First-principles data

Within PET-MAD-S 1.6+D3(BJ) (machine-learned potential), HgSSeZn [R3m, rhombohedral] (biaxial ε_∥ = -1.5%, (0001) plane) is found to have an atomic volume of 23.4 Å³/atom. Within HSE06+D3(BJ), AsS [P63/mmc, hexagonal] (remark: doubtful: it includes the strain energy of another functional's geometry) is found to have a total energy with respect to the C2/c structure of 500.6 meV per atom. Within SevenNet-l3i5 (machine-learned potential), CuGaOTe [P4/nmm, tetragonal] is found to have a lowest zone-center optical phonon frequency (negative if imaginary) of -48.04 cm^-1. Within GGA-PBEsol, Cs6O2ClBr [Cmmm] is found to have a G_VRH of 6.50 GPa, a Young's modulus E in the Hill approximation of 17.36 GPa, a Poisson's ratio from the Hill-averaged bulk and shear moduli of 0.336, an isotropic aggregate V_P of 2.445 km/s and a polycrystalline shear wave velocity of 1.216 km/s. Within SevenNet-l3i5 (machine-learned potential), Sc2GeSe [Fmmm] is found to have an enthalpy of formation of -1.25 eV/atom. Within r²SCAN, Au3Ti2 [Cmcm, orthorhombic] is found to have a density of electronic states g(E) within roughly 0.2 eV on either side of the Fermi level of 0.515 states/eV per atom, a spin polarisation near the Fermi level of 22.65 % and a maximum spin magnetic moment on a single atom of 0.766 μ_B. Within DFT-LDA, CaCu2In [R-3m, rhombohedral] is found to have a stiffness matrix element C13 of 25.09 GPa, a stiffness matrix element C33 of 36.87 GPa, a stiffness matrix element C44 of 22.47 GPa, a Poisson's ratio from the Hill-averaged bulk and shear moduli of 0.270, an isotropic aggregate V_P of 3.803 km/s and a polycrystalline shear wave velocity of 2.136 km/s. Within r²SCAN, O3PbSr [Pm-3m, cubic] is found to have an atomic volume of 15.1 Å³/atom. In experiments on O3PbSr (Pnma), the volume is 14.54 Å³/atom (diffraction). tetragonal N3Nb4 was studied in PET-MAD-S 1.6 (machine-learned potential), where its enthalpy of formation equals -1.15 eV/atom. Within TM, Cl6Cs2KV [Fm-3m, cubic] is found to have an atomic volume of 29.7 Å³/atom. Within MACE-MPA-0 (machine-learned potential), Mo4Nb3W [P4/mmm, tetragonal] is found to have a lowest zone-center optical phonon frequency (negative if imaginary) of 61.26 cm^-1. Cl3Ge [R-3, rhombohedral] was studied in rev-vdW-DF2, where its calculated band gap E_g equals 3.11 eV. AlSe2 [P-3m1, trigonal] was studied in OFR2, where its density of electronic states g(E) within roughly 0.2 eV on either side of the Fermi level equals 0.675 states/eV per atom and its ⟨v_F⟩ equals 5.112 10⁵ m/s. MgScZr [I4mm, tetragonal] was studied in HSE, where its calculated band gap E_g equals 0.00 eV. Within GFN1-xTB (tight binding), NbS5W [P21/m, monoclinic] is found to have an atomic volume of 16.5 Å³/atom. CuFeBi [P4/nmm] (-0.8% uniaxial strain along [001]) was studied in vdW-DF-C09, where its density of electronic states g(E) within roughly 0.2 eV on either side of the Fermi level equals 0.394 states/eV per atom, its spin polarisation near the Fermi level equals -8.10 % and its maximum spin magnetic moment on a single atom equals 2.427 μ_B.